Q: What does rVV10 give for PbSiCSn in P3m1?
A: The a-axis length is 3.307 Å, the c is 27.43 Å, the density is 7.017 g cm⁻³ and the average nearest-neighbour interatomic distance is 2.376 Å.

Q: What does GFN1-xTB (tight binding) give for wurtzite BeTe in P63mc (-1.5% biaxial strain in the (0001) plane)?
A: The V/N is 20.9 A^3/atom.

Task: estimate the PBE result for rock-salt TiN in Fm-3m.
Answer: V/N 9.6 A^3/atom
Experiment gives TiN (Fm-3m) a volume of 9.49 Å³/atom (diffraction).

Q: What does WC give for ZnCdC₂O₆ in R3̄?
A: The directionally averaged hole effective mass (harmonic mean) is 1.855 m_e.

Q: What does PBEsol give for CaTiFe₄ in F4̄3m (remark: doubtful)?
A: The V/N is 13.7 A^3/atom.

Task: estimate the PBEsol result for Sc₂AlN₃ in P3̄m1.
Answer: E_f -1.80 eV atom⁻¹

Q: What does r2SCAN give for calcium disilicide in Fm3̄m?
A: The density is 2.200 g cm⁻³, the average nearest-neighbour interatomic distance is 2.868 Å, the a-axis length is 6.623 Å and the minimum distance from Ca to any other atom is 2.868 Å.
Experiment gives CaSi2 (R-3m) a density of 2.5 g/cm³ (298 K).

Task: estimate the LDA result for Fe₃CoS₂Se₂ in Pm (uniaxially strained by -1% along [100]).
Answer: density of states within about 0.2 eV of the Fermi energy 0.776 states/eV per atom

Task: estimate the PBE0@PBE result for Cs₆ZnSnSe₆ in Cm (constrained to the Cs₆ZnSnS₆ lattice).
Answer: calculated minimum direct band gap 3.390 eV

Task: estimate the RPBE result for Ag₃FBr₂ in P3̄m1.
Answer: bulk modulus B 32 GPa

Task: estimate the PBE result for cubic perovskite SrNbO₃ in Pm3̄m.
Answer: V/N 13.4 A^3/atom
Experimentally, SrNbO3 (Pnma) has a volume of 13.07 Å³/atom (diffraction).

Task: estimate the SevenNet-0 (machine-learned potential) result for Ga₅Al₂SbAs₆ in R3m.
Answer: VRH shear modulus G 23.84 GPa, Hill-averaged Young's modulus 62.51 GPa, c11 90.37 GPa, c12 38.73 GPa, c13 35.19 GPa and c33 97.31 GPa

Task: estimate the PBE0@PBE result for silver tetrafluoroaurate in I4/mcm (biaxially strained by +2% in the (001) plane).
Answer: calculated VBM–CBM gap 3.88 eV

Q: What does PBE give for Si in P63/mmc?
A: The density is 3.213 g cm⁻³, the average nearest-neighbour interatomic distance is 2.699 Å, the a-axis length is 2.699 Å, the c is 9.201 Å and the mean bond length between the Si site and its 12 nearest neighbours is 2.739 Å.
When Si (Fd-3m) is measured, the density is 2328 kg/m³ (300 K, n-type).

Q: What does PW91 give for LuAu2B2C in I4/mmm?
A: The density of states within about 0.2 eV of the Fermi energy is 0.226 states/eV per atom.

Q: What does PBEsol give for BaCuZrO₄ in I4mm (under 4 GPa)?
A: The a-axis length is 3.771 Å, the c is 12.75 Å, the density is 6.522 g cm⁻³, the average nearest-neighbour interatomic distance is 2.074 Å, the shortest O–neighbor distance in the first coordination shell is 1.885 Å and the longest O–X distance (X = first-shell neighbor) is 2.103 Å.

Q: What does optB86b-vdW give for TaWN₂ in Pmm2 (Pmm2 configuration, 50% heteroatomic pairs) (remark: doubtful: it includes the strain energy of another functional's geometry)?
A: The energy per atom referenced to the Pmm2-ordered phase with 33% unlike pairs is -7.799 meV per atom.

Q: What does LDA give for ordered Mg₀.₂₅Zn₀.₇₅Se in Pm3̄m?
A: The bulk modulus B is 84 GPa.

Task: estimate the PBE result for ordered W₀.₅Mo₀.₅ in Cmme (under 12 GPa).
Answer: density of states within about 0.2 eV of the Fermi energy 0.545 states/eV per atom and Fermi-surface average of v_F 7.595 10⁵ m/s

Q: What does GW (G₀W₀@PBE) give for layered hexagonal aluminum nitride in P6₃/mmc?
A: The calculated VBM–CBM gap is 4.75 eV.
When AlN (P63mc) is measured, the band gap is 5.9 eV.

Q: What does PBE give for Co₃V₂Si₄ in P3̄m1?
A: The density of states within about 0.2 eV of the Fermi energy is 0.345 states/eV per atom.

Q: What does rev-vdW-DF2 give for GeSc4Te7 in P-3m1?
A: The calculated VBM–CBM gap is 0.39 eV.

Q: What does PBE give for Mn2ZrWO8 in Amm2?
A: The V/N is 13.9 A^3/atom.

Task: estimate the MACE-MPA-0 (machine-learned potential) result for BaSrZr₂O₆ in R3m.
Answer: lowest optical phonon frequency at Γ (imaginary shown as negative) -134.5 cm⁻¹

Task: estimate the PBEsol result for Ba₂ZrRuO₆ in Fm3̄m.
Answer: magnetic moment per atom 0.20 μB/atom

Task: estimate the HSE06@PBE result for a sheet of Sb2SeTe2 (+3.6% biaxial strain in its plane) (remark: doubtful).
Answer: valence band maximum below the vacuum level 5.35 eV

Q: What does PBE give for Bi₄AsO₄Br in C2/m (under 1 GPa)?
A: The V/N is 19.6 A^3/atom.

Q: What does GW (G₀W₀@PBE) give for Zn₃S₂Se in P3m1 (under 3 GPa)?
A: The calculated VBM–CBM gap is 2.59 eV.

Task: estimate the r²SCAN+rVV10 result for Mo₂CoNi in Pmmm.
Answer: calculated VBM–CBM gap 0.00 eV

Q: What does rigid-ion Morse (force field) give for ordered Mg₀.₅Zn₀.₅O in R3̄m (biaxially strained by +2.25% in the (0001) plane)?
A: The V/N is 9.6 A^3/atom.

Task: estimate the PET-MAD-S 1.6 (machine-learned potential) result for Heusler AuCuZn₂ (remark: without LO-TO splitting).
Answer: highest phonon wavenumber at q = 0 (without LO–TO splitting) 166 cm⁻¹

Task: estimate the LDA result for Y5Pb3 in P63/mcm (+3% biaxial strain in the (10-10) plane, other dimensions held).
Answer: density of states within about 0.4 eV of the Fermi energy 0.717 states/eV per atom